Calculated properties

At the r2SCAN, against HSE06's band edges level, Al(Ti) in Ti₇Sn₃O₂₀ in Cmmm, orthorhombic shows a donor ionisation energy (E_C − E_D) of 3.06 eV, a min(E_T − E_V, E_C − E_T) for the deepest defect level of 0.36 eV and an acceptor level above the VBM of 0.36 eV.

According to DFT-r2SCAN, Sr₄Sn₁₁MoO₁₆ in P1, triclinic has a ΔH_f of -1.74 eV/atom.

According to DFT-r2SCAN, the (211) surface of A15 Mo3Ge in Pm-3n has an E_surf of 2.55 J m⁻².

At the DFT-r2SCAN level, Y₂Zr₂N₃ in C2/m, monoclinic shows an incompressibility of 158 GPa.

According to DFT-r2SCAN, Rb₂Ga₂Sb₂O₇ in P3̄m1, trigonal has a volume of 19.1 Å3/atom.

At the r2SCAN+rVV10 level, the (001) surface of RbLiSnO₂ in C2/m, monoclinic shows a H₂O adsorption energy with the functional used in this calculation of -0.81 eV.

According to DFT-HSE06, wurtzite LiCl has a computed minimum direct band gap of 7.41 eV. In experiments on LiCl (Fm-3m), the band gap is 9.5 eV (approximate, exciton absorption not clearly separated, optical absorption).

At the DFT-r2SCAN level, the (001) surface of Na₂Mg₅InSn₂ in I4/mmm, tetragonal shows an E_surf of 0.22 J m⁻².

According to DFT-r2SCAN, the (210) surface of cubic V₃Si has an electron work function of 4.35 eV. Experiment gives V3Si (A15 (beta-tungsten structure), Pm-3n) a work function of 4.4 eV ((001) face, previous measurement quoted).

At the DFT-HSE06 level, defect chalcopyrite ZnGa₂Se₄ in I4̄, tetragonal shows a computed electronic band gap of 2.56 eV. In experiments on ZnGa2Se4 (I-4), the band gap is 2.2 eV (defect chalcopyrite, 298 K, approximate).

At the r2SCAN+rVV10 level, BaHgGeTe₄ in Ama2, orthorhombic shows a volumetric mass density of 5.99 g/cm^3, an energy above the convex hull of competing phases of 20 meV atom⁻¹ and a cohesive energy per atom of 3.12 eV/atom.

According to DFT-r2SCAN, Mg₃Nb₂O₈ in C2/c, monoclinic has a ΔH_f of -3.01 eV/atom.

At the DFT-r2SCAN level, Ba3CrO6 in Cmc21 shows a flatness of the Wulff construction of 1.14, a fractional area of the dominant set of symmetry-equivalent faces on the Wulff polyhedron of 58 % and a Wulff-averaged surface energy of 0.32 J m⁻².

According to DFT-r2SCAN, YTi₂N₃ in Immm, orthorhombic has a net magnetic moment μ of 0.00 μB per atom.

At the DFT-PBEsol level, YAlO₃ in Pnma, orthorhombic shows a volume of 10.1 Å3/atom. In the lab, YAlO3 (P63/mmc) shows a volume of 12.34 Å³/atom (diffraction).

According to r2SCAN+U, Mg₈V₅O₁₆ in C2/m, monoclinic has an incompressibility of 150 GPa.

According to r2SCAN+U+rVV10, beta-PtO₂ in Pnnm, orthorhombic (no spin) has a ΔH_f of -0.71 eV/atom. Experiment gives PtO2 (phase not stated) a formation enthalpy of -134 kJ/mol (298 K).

According to HSE06+D3, Ga₄GeSb₂Te in I4̄, tetragonal has a volume of 26.6 Å3/atom.

At the r2SCAN (on a learned potential's structures, which DFT didn't relax again where its forces were small, with any size correction from that potential's own relaxations) level, Bi₂InO₄F in C2/m, monoclinic shows a diffusion barrier of interstitial copper along the most favourable path of 0.586 eV.

At the DFT-r2SCAN level, FePt₂ in I4/mmm, tetragonal shows a volume of 14.4 Å3/atom.

According to DFT-r2SCAN, the (010) surface of Ga4SnS7 in Pc has an ionization potential (IP) of 6.07 eV.

According to DFT-r2SCAN, the (101̄) surface of Sr₅P₈ in C2/m, monoclinic has an E_surf of 0.57 J m⁻².

At the RPBE level, the (100) surface of Mn3FeGe2 in Amm2 (slab: large) shows an E_ad of C using RPBE of 2.30 eV, an E_ad of O using RPBE of 0.32 eV and a RPBE adsorption energy difference E_ads(C) − E_ads(O) of 1.98 eV.

At the r2SCAN+rVV10 level, zincochromite (ZnCr₂O₄) shows a volume of 10.2 Å3/atom. Experimentally, it has a volume of 10.32 Å³/atom (298 K, diffraction).

According to r2SCAN+rVV10, BiCuTe₂ in Pnma, orthorhombic has a net magnetic moment μ of 0.00 μB per atom.

According to DFT-r2SCAN, Sc₁₆Cu₃₂Ga₁₅Al in Im3̄m, cubic (no spin) has a volumetric mass density of 6.89 g/cm^3, a cohesive energy per atom of 4.08 eV/atom and a DOS at the Fermi level of 0.385 per eV per atom.

At the DFT-r2SCAN level, Ti₆N in R3̄, rhombohedral shows a computed electronic band gap of 0.00 eV.

At the DFT-r2SCAN level, Cd₄BeS₅ in I4̄, tetragonal shows a ΔH_f of -0.87 eV/atom.

According to r2SCAN+rVV10, against HSE06's band edges, Ge(Te) in ordered Mg₀.₂₅Cd₀.₇₅Te in Amm2, orthorhombic has a donor ionisation energy (E_C − E_D) of 1.54 eV, a defect-related photoluminescence (PL) peak energy of 0.22 eV and a classical capture barrier of 0.05 eV.

At the DFT-r2SCAN level, the (100) surface of Ba₅Sb₂O₂ in Cc, monoclinic (remark: may be polar) shows an E_surf of 0.40 J m⁻².

At the DFT-r2SCAN level, Clᵢ in Cu₇Ge in Fm3̄m, cubic (remark: sensitive to the k-mesh) shows an E_bind (single Cl interstitial) of -3.47 eV.

At the DFT-r2SCAN level, fayalite (Fe₂SiO₄) shows a volumetric mass density of 4.46 g/cm^3 and a cohesive energy per atom of 5.63 eV/atom. As measured, it has a density of 4.3 g/cm³ (fayalite, orthorhombic).